Computed values

With PBE, we obtain for IrRbTe<sub>2</sub> (space group No. 166) a cell volume per atom of 30.1 Å³ per atom.

With r²SCAN, we obtain for Mn<sub>5</sub>O<sub>13</sub>P<sub>2</sub> (space group No. 2) a cell volume per atom of 14.3 Å³ per atom.

Calculations on AcFrS<sub>4</sub>Si (space group No. 19) with HSEsol yield a cell volume per atom of 29.3 Å³ per atom.

Calculations on AsKMg (space group No. 129) with r²SCAN+rVV10 yield a cell volume per atom of 26.4 Å³ per atom.

With r²SCAN, we obtain for Cs<sub>2</sub>HgPb (space group No. 63) a cell volume per atom of 48.0 Å³ per atom.

Calculations on chlorothiodithiazyl chloride (N<sub>2</sub>S<sub>3</sub>Cl<sub>2</sub>) (space group No. 4) with r²SCAN+D4 yield a cell volume per atom of 21.4 Å³ per atom.

With PBE, we obtain for Au<sub>2</sub>K (space group No. 227) a cell volume per atom of 23.3 Å³ per atom. Measurements on Au2K (P63/mmc) find a volume of 22.34 Å³/atom (diffraction).

With r²SCAN, we obtain for cubic rubidium calcium trifluoride a cell volume per atom of 17.6 Å³ per atom. In experiments on it, the volume is 17.56 Å³/atom (diffraction).

With PBE, we obtain for ErGa3 (space group Pm-3m) a cell volume per atom of 19.2 Å³ per atom. When it is measured, the volume is 18.67 Å³/atom (diffraction).

Calculations on BiBr<sub>2</sub>Sb (space group No. 12) with vdW-DF-cx yield a cell volume per atom of 33.1 Å³ per atom.

With r²SCAN, we obtain for Cr<sub>5</sub>KSe<sub>4</sub>Te<sub>4</sub> (space group No. 12) a cell volume per atom of 24.9 Å³ per atom.

With r²SCAN, we obtain for LiTc (space group P-6m2) (no spin) a cell volume per atom of 15.3 Å³ per atom.

With r²SCAN, we obtain for CaPd2Ge2 (space group I4/mmm) a cell volume per atom of 18.8 Å³ per atom.

Calculations on LaAu5O8 (space group I-4) with r²SCAN yield a cell volume per atom of 13.8 Å³ per atom.

With r²SCAN+U, we obtain for Cs<sub>2</sub>F<sub>6</sub>MgMn (space group No. 123) a cell volume per atom of 15.5 Å³ per atom.

Calculations on Al<sub>3</sub>MgN<sub>5</sub>Ti (space group No. 160) with HSE06 yield a cell volume per atom of 10.2 Å³ per atom.

With PBE, we obtain for Cl<sub>3</sub>RbV (space group No. 194) a cell volume per atom of 26.7 Å³ per atom. Measurements on Cl3RbV (P63/mmc) find a volume of 25.77 Å³/atom (diffraction).

Calculations on S<sub>3</sub>TaTl (space group No. 186) with r²SCAN yield a cell volume per atom of 25.4 Å³ per atom. In experiments on S3TaTl (Pnma), the volume is 22.97 Å³/atom (diffraction).

With PBE, we obtain for ZrTiF6 (space group Fm-3m) a cell volume per atom of 17.4 Å³ per atom. Experiment gives ZrTiF6 (Fm-3m) a volume of 17.29 Å³/atom (diffraction).

Calculations on Br<sub>6</sub>Cs<sub>2</sub>TiV (space group No. 164) with r²SCAN+U+rVV10 yield a cell volume per atom of 31.8 Å³ per atom.

With r²SCAN, we obtain for CoH<sub>3</sub>Sc (space group No. 63) a cell volume per atom of 7.8 Å³ per atom.

Calculations on LiLuOF2 (space group Cmcm) with r²SCAN yield a cell volume per atom of 11.2 Å³ per atom.

With r²SCAN, we obtain for Cu3Au-type MnPt<sub>3</sub> a cell volume per atom of 14.9 Å³ per atom. Experiment gives it a volume of 14.80 Å³/atom (diffraction).

With r²SCAN, we obtain for LaIr2Be2 (space group I4/mmm) a cell volume per atom of 16.0 Å³ per atom.

Calculations on AsCuFeO<sub>5</sub> (space group No. 15) with r²SCAN yield a cell volume per atom of 11.5 Å³ per atom.

Calculations on Cu<sub>2</sub>Pt<sub>3</sub>S<sub>4</sub> (space group No. 14) with r²SCAN+rVV10 yield a cell volume per atom of 16.8 Å³ per atom.

With r²SCAN, we obtain for HfU<sub>2</sub> (space group No. 191) a cell volume per atom of 20.6 Å³ per atom.

With HSE06, we obtain for CuF<sub>6</sub>Na<sub>4</sub> (space group No. 2) a cell volume per atom of 13.5 Å³ per atom.

Calculations on CsFePdF6 (space group F-43m) with r²SCAN+U yield a cell volume per atom of 16.1 Å³ per atom.

With r²SCAN, we obtain for AgMo<sub>2</sub>O<sub>6</sub> (space group No. 59) a cell volume per atom of 14.2 Å³ per atom.

Calculations on thallium bismuth disulfide (TlBiS<sub>2</sub>) (space group No. 15) with r²SCAN+rVV10 yield a cell volume per atom of 27.4 Å³ per atom. Experiment gives TlBiS2 (R-3m) a volume of 26.59 Å³/atom (295 K, diffraction).

With r²SCAN, we obtain for MoOs<sub>2</sub>Ti (space group No. 225) a cell volume per atom of 14.8 Å³ per atom.